DFT results

formula & symmetry & system & method & remark & result & measured \\
\hline
gamma-InSe & - & ultrathin sheet, 1 layer thick & DFT (LDA) & - & CBM depth below vacuum 4.8 eV & InSe (layered, R3m): electron affinity 4.45 eV (few layers) \\
Ti6TaVC4 & Cm & W substituting for Ti (site 4 of 4), 1 in 12 & DFT (PBE) & - & average DOS within approximately ±0.4 eV of the Fermi level 0.711 states/eV per atom & - \\
(11$\bar{2}$0) SnCdTe$_2$ surface & #166 & 4.5 Å thick & DFT (PBE) & - & surface energy σ 0.1 J/m² & - \\
(11$\bar{2}$0) CaAl$_2$Si$_2$ surface & #164 & 4.2 Å thick & DFT (LDA) & - & theoretical smallest direct gap 0.867 eV & - \\
(100) Al$_3$As$_2$Sb surface & #44 & 10.3 Å thick & TPSS & - & IP 5.2 eV & - \\
ordered In$_{0.2}$Al$_{0.8}$P & #160 & - & PET-OMAD-S+D3(BJ) (machine-learned potential) & without LO-TO splitting & highest phonon wavenumber at q = 0 (without LO–TO splitting) 475 1/cm & - \\
NbSe$_2$ & #194 & ultrathin sheet, 4-layer-thick film & optB88-vdW & - & cleaving energy 0.5 J/m² & - \\
(11$\bar{2}$0) ScAlO$_3$ surface & #161 & 5.1 Å thick & vdW-DF-C09 & doubtful: it includes the strain energy of another functional's geometry & surface energy σ 1.9 J/m² & - \\
AlB$_4$P$_5$ & #8 & neutral vacancy on the boron sublattice (site 3 of 4), 30-atom supercell, elemental reference states & DFT (PBE) & - & defect formation enthalpy ΔH$_f$ 3.1 eV & - \\
ordered BaHf$_{0.5}$Zr$_{0.5}$O$_3$ & #123 & neutral vacancy on the oxygen sublattice (next to 2 Hf), 30-atom supercell, elemental reference states & DFT (PBE) & doubtful: it includes the strain energy of another functional's geometry & defect formation enthalpy ΔH$_f$ 6.6 eV & - \\
2H-CuInO2 & P63/mmc & neutral In vacancy, 32-atom cell & PBE0 & doubtful & theoretical max. energy gap near E$_F$ 0.761 eV & - \\
PdAuAg$_6$ & #123 & neutral gold antisite on the palladium site, 32-atom supercell, elemental reference states & DFT (r2SCAN) & - & defect formation enthalpy ΔH$_f$ 0.1 eV & - \\
ordered Al$_{0.5}$Ga$_{0.5}$Te$_{0.5}$Se$_{0.25}$S$_{0.25}$ & #156 & - & PET-OMAD-S+D3(BJ) (machine-learned potential) & - & Voigt–Reuss–Hill shear modulus 19.18 GPa; Hill Young's modulus E$_H$ 48.84 GPa; second-order elastic constant C$_{11}$ 82.21 GPa; second-order elastic constant C$_{12}$ 24.76 GPa; second-order elastic constant C$_{13}$ 15.30 GPa; second-order elastic constant C$_{33}$ 56.22 GPa & - \\
CdI2-type MgI$_2$ & #164 & ultrathin sheet, 3-layer-thick film & rev-vdW-DF2 & - & CBM depth below vacuum 2.9 eV & - \\
TlBi & F-43m & (110) surface, 19.4 Å film & DFT (PBEsol) & doubtful: the cells may differ in a second way, such as a distortion that only some of them made, so their differences needn't come from the stated change & surface energy σ 0.2 J/m² & - \\
CdTeMoO6 & P-421m & sheet, 2 layers & DFT (PBE) & - & IP 8.3 eV & - \\